## wurtzite gallium phosphide (space group P6<sub>3</sub>mc), -1% biaxial strain in the (10-10) plane
PBEsol results
volume: 19.8 Å³ per atom
lab value: unstrained GaP (F-43m): volume = 20.24 Å³/atom (diffraction)

## CuSe (copper(II) selenide) (space group P4/nmm)
PBE+D3(BJ) results
density: 6.568 g/cm³
mean distance to the nearest neighbour: 2.425 Å
lattice constant a: 3.709 Å
lattice constant c: 5.238 Å
shortest distance from Cu to another atom: 2.425 Å
lab value: CuSe (klockmannite, P63/mmc): density = 6.122 g/cm³ (298 K, X-ray density)

## CdHgCa2S4 (space group P3m1)
revPBE results
hole mass (harmonic mean over directions): 0.394 m_e

## CrCo<sub>2</sub>Si (space group Fm-3m)
SevenNet-l3i5 (machine-learned potential) results
volume: 11.2 Å³ per atom

## TiNbCo<sub>4</sub> (space group F-43m)
PBEsol results
lattice constant a: 6.608 Å
density: 8.666 g/cm³
mean distance to the nearest neighbour: 2.463 Å
shortest distance from Nb to its first shell of neighbours: 2.741 Å
longest distance from Nb to its first shell of neighbours: 2.861 Å

## TiMoAl<sub>2</sub> (space group Amm2)
PBEsol results
volume: 15.3 Å³ per atom

## Ti<sub>2</sub>MoN<sub>3</sub> (space group P-3m1)
r2SCAN results
remark: doubtful: it includes the strain energy of another functional's geometry
formation energy: -1.40 eV per atom

## Cr6B2Sn5 (space group Amm2)
PBE results
net magnetic moment: 0.00 μB per atom

## PtPdAu6 (space group P4/mmm), -1.2% biaxial strain in the (001) plane
EAM (force field) results
energy relative to the unstrained cell: 1.524 meV/atom
mean in-plane stress, positive in tension: -1.278 GPa

## Nb<sub>3</sub>WO<sub>8</sub> (space group Cmmm), +0.75% biaxial strain in the (100) plane
PBEsol results
volume: 11.6 Å³ per atom

## NbSiC<sub>2</sub> (space group Ima2)
PBE results
density: 4.849 g/cm³
mean distance to the nearest neighbour: 1.956 Å
lattice constant a: 6.503 Å
lattice constant b: 6.684 Å
lattice constant c: 9.141 Å

## PtNiTe<sub>2</sub> (space group R3m)
r2SCAN results
density of states within about 0.2 eV of the Fermi level: 0.474 states/eV per atom
mean Fermi velocity: 7.266 10⁵ m/s

## WZrN<sub>2</sub> (space group Pmma), on the lattice of WMoN2
r2SCAN results
density of states within about 0.2 eV of the Fermi level: 0.237 states/eV per atom

## BaSrTi<sub>2</sub>O<sub>6</sub> (BST50) (space group Fm-3m)
PBE results
remark: doubtful
hole mass (harmonic mean over directions): 1.115 m_e

## KI (potassium iodide) (space group Fm-3m)
TPSS results
bulk modulus: 9 GPa
lab value: bulk modulus = 12.2 GPa

## titanium dioxide-II (space group Pbcn)
GFN1-xTB (tight binding) results
hole mass (harmonic mean over directions): 1.052 m_e
lab value: TiO2 (anatase, I41/amd): hole mass = 0.8 m_e